| compound | symmetry | experimental value | method | result |
|---|---|---|---|---|
| CsSO3 | P63mc | volume 20.19 Å³/atom (diffraction) | PBE | volume 22.6 Å³/atom |
| Cs4Ni3PtO8 | Amm2 | - | r2SCAN | formation energy -1.25 eV/atom |
| Nd3GaN | Pm-3m, No. 221 | - | PBE | formation energy -0.79 eV/atom |
| Lu2Th2O7 | Fd-3m, No. 227 | - | r2SCAN | electronic permittivity by r2SCAN 4.37 |
| indium mononitride | F-43m, No. 216 | InN (P63mc): volume 15.39 Å³/atom (diffraction) | r2SCAN | volume 15.6 Å³/atom |
| Cs6PtSeI2 | P4mm, No. 99 | - | r²SCAN+rVV10 | formation energy -1.07 eV/atom |
| Na2AgSbS4 | P-42m | - | r2SCAN | magnetic moment 0.00 μB/atom |
| V6GaAl | Pm-3, No. 200 | - | PBE | density 6.06 g/cm³; energy above competing phases 1 meV/atom; cohesive energy 4.95 eV/atom; states at Fermi level 1.94 per eV per atom |